Computed values

Q: What does DFT (r2SCAN) give for Ag7PS6 (P213, cubic)?
A: The bulk modulus is 49 GPa.

Q: What does hybrid DFT (HSE06) give for HfLa2O5 (Pnma, orthorhombic)?
A: The computed E_gap is 5.32 eV.

Task: estimate the DFT (r2SCAN) result for W3Na2O9 (P-3m1, trigonal).
Answer: net spin moment 0.00 μB/atom

Task: estimate the r2SCAN, with faces that a learned potential relaxed and DFT didn't result for RbB3O5 (P212121, orthorhombic).
Answer: nanoparticle formation energy ΔEf at a size of 5 nm, using slab models relaxed only with a machine-learned interatomic potential -2.513 eV atom⁻¹

Task: estimate the the study of doping limits (r2SCAN, against HSE06's band edges) result for Ra4Zr3O10 (I4/mmm).
Answer: n-type doping limit below the conduction band minimum -0.27 eV and lowest Fermi level attainable by p-type doping, referenced to the VBM 1.01 eV

Task: estimate the DFT (r2SCAN) result for Mn3Co4Ge (R-3m).
Answer: rms group velocity of electrons at the Fermi energy 2.39 10⁵ m/s, plasma frequency ωp along a 2.90 eV, b-axis plasma energy ħω_p 2.90 eV and plasma frequency for light polarized along c 2.37 eV

Q: What does DFT-PBEsol give for LaCu4 (I-4m2)?
A: The volume is 16.1 Å³ per atom.
As measured, it has a volume of 16.92 Å³/atom (diffraction).

Task: estimate the r2SCAN+rVV10 result for HgCu2GeSeS3 (Cm, monoclinic).
Answer: ΔHf -0.36 eV atom⁻¹

Q: What does DFT (r2SCAN) give for Al3Ag6Mg (P21/m, monoclinic)?
A: The bulk modulus is 99 GPa.

Q: What does DFT (r2SCAN) give for interstitial O in PtO (P42/mmc)?
A: The effective volume of one added oxygen atom is 12.8 Å³ and the ΔM_tot of the cell on adding one O atom is 0.00 μB.

Task: estimate the DFT (r2SCAN) result for a neutral oxygen-site vacancy (V_O) in InNaSi2O6 clinopyroxene (O-rich).
Answer: energy of formation 5.25 eV

Task: estimate the optB86b-vdW result for IrSnSe (Pbca, orthorhombic).
Answer: volume 20.2 Å³ per atom

Q: What does hybrid DFT (HSE06) give for KCu2VSe4 (Ama2)?
A: The computed E_gap is 1.71 eV.

Q: What does DFT (r2SCAN) give for the (11-22) surface of NiAs-type FeSb (P63/mmc)?
A: The E_surf is 0.65 J/m^2.

Task: estimate the r2SCAN+rVV10 result for the (11-20) surface of CdInAsTe (R3m).
Answer: ionisation energy 5.31 eV

Q: What does DFT (r2SCAN) give for Ni9Mg2La (R-3m, rhombohedral)?
A: The volume is 13.4 Å³ per atom.